DFT results

At the revTPSS level, C14 HfMn2 [P63/mmc] shows a lattice constant a of 4.862 Å and a lattice constant c of 8.057 Å. Experimentally, HfMn2 (P63/mmc) has a = 5.007, c = 8.237 Å (MgZn2 type (C14)). According to PBE+D3, B4C [Cm] has a shear modulus of a randomly oriented polycrystal of 202 GPa, an E_iso of 474 GPa and an aggregate Poisson's ratio of 0.175. When B4C (R-3m) is measured, the Young's modulus is 450 GPa and the Poisson's ratio is 0.17 (298 K). When B4C (phase not stated) is measured, the shear modulus is 190 GPa (ceramic, 298 K, dense single-phase). According to B3LYP, α-B6O has a mean atomic volume of 7.3 Å³ per atom. When B6O (R-3m) is measured, the volume is 7.34 Å³/atom (diffraction). At the SCAN level, NdB6 [Pm-3m] shows a formation energy of -0.52 eV/atom. As measured, it has a formation enthalpy of -327 kJ/mol, or -0.484 eV per atom (at 298 K). At the BLYP level, α-CoI2 (remark: it relaxed far from the starting structure; in its own antiferromagnetic order) shows a magnetization M of 0.00 μB/atom. At the optB86b-vdW level, CsCdInTe3 [C2/c] shows a lattice constant a of 12.595 Å, a cell parameter along the b axis of 12.594 Å, a lattice constant c of 24.599 Å and an angle between the a and c axes of 97.38 deg. According to OFR2, Ta2NiS5 [Cmcm] has a lattice constant a of 3.401 Å, a cell parameter along the b axis of 12.513 Å and a lattice constant c of 15.062 Å. Experiment gives it a = 3.415, b = 12.146, c = 15.097 Å (orthorhombic, earlier experimental structure determination, on the paper's own axes). At the SCAN level, HgTe [F-43m] shows a mean atomic volume of 34.2 Å³ per atom. Measurements on it find a volume of 33.70 Å³/atom (diffraction).